Calculated properties

Crystal & Symmetry & Case & Method & Remark & Result & experiment \\
\hline
MgZn$_{6}$O$_{7}$ & Cm, #8 & Al$_\text{Zn}$ defect (site 3 of 6), 1/18 substitution & PBEsol & - & calculated maximum bandgap in the neighbourhood of the Fermi energy 0.967 eV; calculated HOMO-LUMO gap 0.000 eV & - \\
IrN$_{2}$ & P2$_{1}$/c, #14 & Nb$_\text{Ir}$ defect, x_Nb = 12.5% & HSE06 & - & cell parameter a 4.838 Å; cell length b 4.902 Å; unit-cell parameter c 4.857 Å; avg. dopant–NN distance (6 neighbors) 2.122 Å; lattice volume change on a per-atom basis 1.821 % & - \\
Au$_{2}$Cu$_{13}$ & P$\bar{1}$, #2 & Cd$_\text{Au}$ defect, 1/4 substitution & SevenNet-l3i5 (machine-learned potential) & - & ΔE$_{sub}$ 0.48 eV & - \\
Ca$_{2}$VO$_{3}$ & Immm, #71 & N$_\text{O}$ defect (site 1 of 2), 1/24 substitution & r²SCAN+D3(BJ)-ATM & - & ΔE$_{sub}$ 3.72 eV & - \\
GaBAl3N5 & Cm & - & PBEsol+D3 & - & calculated band gap 2.93 eV & - \\
RuNbO$_{4}$ & P$\bar{4}$2$_{1}$m, #113 & (100)-oriented surface, 9.6 Å thick layer & HISS & doubtful & calculated minimum direct energy gap 0.834 eV & - \\
W$_{4}$Rh$_{5}$Zn & P4/mmm, #123 & - & r2SCAN & - & calculated band gap 0.00 eV & - \\
LaPd$_{2}$Al$_{2}$ & P4/nmm, #129 & Zn$_\text{Pd}$ defect (4-fold site), 1/16 substitution & PBEsol & doubtful & ΔE$_{sub}$ 1.01 eV & - \\
MgZnO2 & P4/nmm & (100) surface, 7.5 Å film & PBEsol & - & IP 4.52 eV & - \\
Sb2AsSe2 & C2/m & Bi substituting for Sb (3-fold site), 1 in 12 & MACE-MPA-0 (machine-learned potential) & doubtful: it includes the strain energy of another functional's geometry & ΔE$_{sub}$ -0.15 eV & - \\
Sc$_{4}$IrCoNi$_{2}$ & R$\bar{3}$m, #166 & (11$\bar{2}$0)-oriented surface, 11.1 Å thick layer & PBEsol & - & average DOS within approximately ±0.2 eV of the Fermi level 0.608 states/eV per atom & - \\
Sr3CaCd4P6 & Cm & - & PET-OMAD-S (machine-learned potential) & - & volume 23.1 A^3/atom & - \\
CeCrS$_{3}$ & Pnma, #62 & - & PBEsol & doubtful & average DOS within approximately ±0.4 eV of the Fermi level 1.509 states/eV per atom; spin polarisation in the vicinity of the Fermi level -69.52 % & - \\
BaCuAlSi2 & I-4m2 & (100) surface, 8.7 Å film & r²SCAN+rVV10 & - & average DOS within approximately ±0.2 eV of the Fermi level 0.310 states/eV per atom & - \\
Sr$_{16}$Cu$_{15}$Pd & P$\bar{6}$m2, #187 & - & r2SCAN & - & cell parameter a 8.578 Å; unit-cell parameter c 15.78 Å & - \\
Al$_{8}$As$_{5}$Sb$_{3}$ & P1, #1 & Ge$_\text{Sb}$ defect (site 3 of 3), 1/6 substitution & PBEsol & doubtful & ΔE$_{sub}$ 0.69 eV & - \\
SnGe14Si & R3m & neutral H interstitial, 48-atom cell & PBEsol & doubtful & total spin magnetic moment of the cell 0.371 μB; largest on-site spin moment 0.012 μB & - \\
CaTlBr$_{3}$ & - & In$_\text{Ca}$ defect in a sheet, 1/6 substitution & MACE-MPA-0 (machine-learned potential) & - & ΔE$_{sub}$ 4.08 eV & - \\
Ba$_{2}$NiBiO$_{6}$ & Fm$\bar{3}$m, #225 & Mn$_\text{Ni}$ defect, 1/4 substitution & r2SCAN & - & average DOS within approximately ±0.4 eV of the Fermi level 0.147 states/eV per atom; spin polarisation in the vicinity of the Fermi level 0.49 %; total spin magnetic moment of the cell 2.949 μB; largest on-site spin moment 2.749 μB & - \\
WNi$_{2}$Cu & P4/mmm, #123 & (110)-oriented surface, 3.8 Å thick layer & PBEsol & - & workfunction 4.75 eV & - \\
Ca$_{2}$MnRh$_{3}$ & R$\bar{3}$m, #166 & neutral Rh$_\text{Mn}$ defect, 36-atom cell, μ$_{i}$ = μ$_{i}$(pure element) & MACE-MPA-0 (machine-learned potential) & - & defect formation enthalpy ΔH$_{f}$ -0.34 eV & - \\
MnPd2O6 & P-31m & - & rVV10 & - & formation enthalpy -0.92 eV atom⁻¹ & - \\
Ni$_{3}$P & P1, #1 & S$_\text{P}$ defect, 1/8 substitution & r2SCAN & doubtful: the average over energy may be far from the value at the Fermi level itself, and can even change the other way & average DOS within approximately ±0.4 eV of the Fermi level 0.620 states/eV per atom & - \\
Na2SO3 & P-3 & - & HSE06 & - & calculated maximum bandgap in the neighbourhood of the Fermi energy 6.445 eV; calculated HOMO-LUMO gap 6.445 eV & - \\
Pu2C3-type Gd$_{2}$C$_{3}$ & - & - & r2SCAN & - & average DOS within approximately ±0.4 eV of the Fermi level 0.454 states/eV per atom; spin polarisation in the vicinity of the Fermi level -37.46 %; largest on-site spin moment 7.000 μB & - \\
Mn$_{2}$GeSe$_{4}$ & I$\bar{4}$2m, #121 & (101)-oriented surface, 5.1 Å thick layer & HSE06 & not the ground state; doubtful: this k-mesh is coarse for a metal & IP 6.27 eV & - \\
Cu$_{2}$Al$_{3}$ & P$\bar{3}$m1, #164 & Ta$_\text{Al}$ defect (6-fold site), 1/27 substitution & OFR2 & doubtful: it includes the strain energy of another functional's geometry & ΔE$_{sub}$ 2.00 eV & - \\
Ge$_{6}$SiC & R3m, #160 & (11$\bar{2}$0)-oriented surface, 3.8 Å thick layer & PBEsol & - & IP 4.84 eV & - \\
double perovskite Ba2NiMoO6 & Fm-3m & - & LDA & doubtful: it includes the strain energy of another functional's geometry & formation enthalpy -2.53 eV atom⁻¹ & - \\
Zr$_{2}$GaC & R$\bar{3}$m, #166 & - & r2SCAN & - & average DOS within approximately ±0.4 eV of the Fermi level 0.335 states/eV per atom & - \\
Ba$_{4}$AgIn & P4/mmm, #123 & - & SOGGA & doubtful: it includes the strain energy of another functional's geometry & formation enthalpy -0.19 eV atom⁻¹ & - \\
body-centered cubic Au & - & - & WC & - & volume 17.3 A^3/atom & Au (Fm-3m): volume 16.88 Å³/atom (293 K, diffraction) \\